{"compound": "FeGaF5", "space_group": "C2/m", "method": "r2SCAN+U", "maximum local magnetic moment [μ_B]": 3.40, "magnetic polarization J [T]": 0.00}
{"compound": "LiPdBi", "space_group": "P63/mmc", "method": "r2SCAN meta-GGA", "modulus of rigidity (G) [GPa]": 11, "elastic modulus [GPa]": 30}
{"compound": "sodium lutetium fluoride", "space_group": "P3", "method": "r2SCAN meta-GGA", "modulus of rigidity (G) [GPa]": 49, "elastic modulus [GPa]": 124}
{"compound": "Be3TeO6", "space_group": "R-3", "method": "r2SCAN meta-GGA", "bulk modulus K [GPa]": 84}
{"compound": "AgBe3AlTe5", "space_group": "C2221", "system": "temperature: 300", "method": "Boltzmann equation in PET-MAD, on a structure that the potential relaxed and DFT didn't", "relative coherence contribution to the lattice thermal conductivity at 300 K (BTE, machine-learned potential) [%]": 3.86, "four-phonon scattering fraction for heat-carrying phonons at 300 K (BTE, MLIP) [%]": 16.8, "phonon mean free path at 50% cumulative lattice thermal conductivity at 300 K (BTE, machine-learning potential) [nm]": 27.7, "κ_ph(300 K) along a from Boltzmann transport with a machine-learned force field [W/mK]": 3.93, "lattice contribution to the thermal conductivity along b at 300 K (Boltzmann transport, ML interatomic potential) [W/mK]": 3.02, "c-axis lattice thermal conductivity at 300 K from the Boltzmann transport equation with a machine-learned potential [W/mK]": 3.98}
{"compound": "B1 lutetium monotelluride", "expt.": "volume 26.48 Å³/atom (diffraction)", "method": "r2SCAN meta-GGA", "average volume per atom [A^3/atom]": 27.3}
{"compound": "MgRh2TiO6", "space_group": "Pc", "method": "r2SCAN+U", "ΔH_f [eV atom⁻¹]": -2.06}
{"compound": "TiRe5O18 (10-10) surface", "space_group": "P-3m1", "method": "r2SCAN meta-GGA", "specific surface energy [J m⁻²]": 0.30}
{"compound": "Al2WN3", "space_group": "P3m1", "method": "r2SCAN meta-GGA", "remark": "the magnetic order is undecided", "net magnetization [μB per atom]": 0.00}
{"compound": "majindeite (Mg2Mo3O8)", "system": "(11-20) face", "method": "r2SCAN+U", "specific surface energy [J m⁻²]": 1.49}
{"compound": "Ba3O2", "space_group": "P4/nmm", "method": "rev-vdW-DF2", "net magnetization [μB per atom]": 0.00}
{"compound": "Na2LuO2", "space_group": "P-3m1", "method": "r2SCAN+rVV10", "density [g/cm^3]": 5.04, "energy relative to competing phases [meV atom⁻¹]": 44, "cohesive energy E_c [eV atom⁻¹]": 4.96, "DOS at the Fermi level [per eV per atom]": 0.08}
{"compound": "Cs2PdP2", "space_group": "Cmcm", "system": "(100) surface", "method": "r2SCAN+rVV10", "remark": "perhaps lowered by a distortion", "specific surface energy [J m⁻²]": 0.42}
{"compound": "wurtzite aluminum antimonide", "space_group": "P63mc", "system": "temperature: 300", "expt.": "AlSb (cubic, F-43m): thermal conductivity 0.57 W/(cm K) (300 K)", "method": "Boltzmann equation in r2SCAN+rVV10", "r²SCAN+rVV10 κ_l,avg at T = 300 K [W/mK]": 45.3, "lowest directional κ_L at 300 K (r2SCAN, phonon BTE) [W/mK]": 43.93, "ratio of κ_L in the most conductive direction to that in the least conductive at 300 K (Boltzmann transport, r²SCAN)": 1.05, "mean relative phonon linewidth at 300 K (BTE, r2SCAN) [%]": 0.20, "off-diagonal share of the lattice thermal conductivity at 300 K from r2SCAN Boltzmann transport [%]": 0.04}
{"compound": "BiSb3", "space_group": "P21/m", "method": "r2SCAN meta-GGA", "bulk modulus K [GPa]": 31}
{"compound": "MgAl3SiP5", "space_group": "C2221", "system": "(510) surface", "method": "r2SCAN+rVV10", "specific surface energy [J m⁻²]": 1.09}